We ran SevenNet-0 (machine-learned potential) on the As_Si defect in SmCuSi (P63/mmc) (1 in 8) and found that its substitution energy is -1.09 eV.
We ran PET-OMAD-S (machine-learned potential) on the (10-10) Y3PBi2 surface (P-3m1) (7.3 Å film) and found that its surface energy is 1.14 J/m2.
We ran MS-PBEl on the V_Te× defect (4-fold site) in Pd3Te4 (C2/m) (28-atom cell, Pd-rich) (remark: doubtful: it includes the strain energy of another functional's geometry) and found that its formation energy is 0.38 eV.
We ran DFT-LDA on Sc2SbBi (Pbcm) and found that its density of states within about 0.4 eV of the Fermi level is 0.291 states/eV per atom.
When kesterite-type Cu2ZnGeTe4 is calculated with HSE, the calculated gap between filled and empty levels is 0.694 eV.
When the Br_Te defect in Cu2CdGeSe2Te2 (Fmm2) (1 in 8) is calculated with MACE-MPA-0 (machine-learned potential), the substitution energy is -0.33 eV.
When the Ga_Al defect in P-Ti3AlC (1 in 8) is calculated with GGA-PBEsol, the substitution energy is -0.24 eV.
When the (0001) surface of Pd3Se2 (R32) (10.4 Å film) is calculated with GGA-PBEsol, the mean distance to the nearest neighbour is 2.481 Å, the distance between the film's outermost nuclei is 8.749 Å and the shortest distance between two atoms is 2.427 Å.
We ran DFT-LDA on the In_Ca× defect in Ca6InO8 (Fm-3m) (30-atom cell) and found that its density of states within about 0.4 eV of the Fermi level is 0.452 states/eV per atom.
We ran DFT-LDA on a 2D form of SbBO3 (P-1) (2 layers) and found that its mean electron effective mass is 1.35 m_e.
We ran PET-OMat-S (machine-learned potential) on Ga4PBi3 (P-43m) and found that its bulk modulus is 40 GPa.
We ran GGA-PBEsol on the (010) surface of HfNiGe (Pnma) (9.6 Å film) and found that its density of states within about 0.2 eV of the Fermi level is 0.717 states/eV per atom.
When Al6B2N2AsP5 (P1) is calculated with HSE (remark: doubtful: it includes the strain energy of another functional's geometry), the energy of mixing from Al3BNP3 and Al3BNAs3 in the Cm structure is -20.41 meV/atom.
We ran GGA-PBEsol on the (001) surface of Cs2IrOCl5 (Cmcm) (12.9 Å film) and found that its net magnetic moment is 0.22 μB/atom.
We ran GGA-PBEsol on the (11-20) surface of Ti2CuAl4 (R3m) (4.2 Å film) (remark: doubtful: the cells may differ in a second way, such as a distortion that only some of them made, so their differences needn't come from the stated change) and found that its surface energy is 1.50 J/m2.
When ScInCrF6 (C2) is calculated with GGA-PBEsol, the largest spin moment on one atom is 3.200 μB.
We ran HSEsol on the (110) ZrTi2Mn surface (P4/mmm) (4.2 Å film) and found that its calculated band gap is 0.00 eV.
We ran HSE on La3Mn2N5 (Immm) (remark: not the ground state) and found that its net magnetic moment is 0.80 μB/atom.
When the (100) Pt4Cu3Al surface (C2/m) (9.9 Å film) is calculated with HSE, the calculated band gap is 0.00 eV.
When the V_Ir× defect (next to 3 Fe, 3 Ir and 6 Rh) in Fe2Ir5Rh5 (P-1) (36-atom cell, from the pure elements) is calculated with GGA-PBEsol (remark: not the ground state), the formation energy is 2.01 eV.
We ran MACE-MPA-0 (machine-learned potential) on the Bi_Te defect (next to 6 Sn) in Sn4Ge2S3Te3 (Pm) (1 in 6) and found that its substitution energy is 1.07 eV.
When the (110) chalcopyrite copper gallium selenide surface (7.9 Å film) is calculated with HSE, the ionization energy is 5.85 eV.
When a sheet of Li2UBr6 (P-31c) (1 layer) is calculated with rVV10+SOC (remark: not the ground state), the net magnetic moment is 0.21 μB/atom.
When the Zn_Ga defect (site 1 of 2) in Ga3AlP4 (C2221) (1 in 12) is calculated with GGA-PBEsol (remark: doubtful), the substitution energy is 0.92 eV.
When a sheet of Hf2TiTe6 (R-3) (2 layers) is calculated with rVV10 (remark: doubtful: the k-mesh, or the interpolation on it, may be too coarse), the density of states within about 0.2 eV of the Fermi level is 0.418 states/eV per atom.
We ran DFT-LDA on the V_La× defect in La2ZnPtO6 (R-3) (30-atom cell) (remark: doubtful: the moment doesn't fit the electron count, so bands are partly filled on this k-mesh) and found that its net spin moment of the cell is 2.155 μB and its largest spin moment on one atom is 0.519 μB.
When a sheet of LuInI6 (C2) (1 layer) is calculated with HSE06+D3, the mean distance to the nearest neighbour is 2.939 Å, the height between the outermost atoms is 3.432 Å and the lattice constant a is 7.434 Å.
When Y2Pt2Ga2Sn (P1) is calculated with GGA-PBEsol, the formation energy is -0.93 eV/atom.
We ran GGA-PBEsol on RhZn8 (I4/mmm) and found that its formation energy is -0.13 eV/atom.
When Mo2Se3Te (P3m1) is calculated with rev-vdW-DF2, the calculated widest gap near the Fermi level is 0.657 eV and the calculated gap between filled and empty levels is 0.657 eV. When Mo2Se3Te (alloy, P63/mmc) is measured, the optical gap is 1.42 eV (1 layer, photoluminescence peak).
We ran HSEsol on the (001) ZrPtGe surface (Pnma) (7.7 Å film) (remark: doubtful: it includes the strain energy of another functional's geometry) and found that its surface energy is 2.57 J/m2.
We ran revTPSS on PdSe2 (Pa-3) and found that its density of states within about 0.4 eV of the Fermi level is 0.565 states/eV per atom.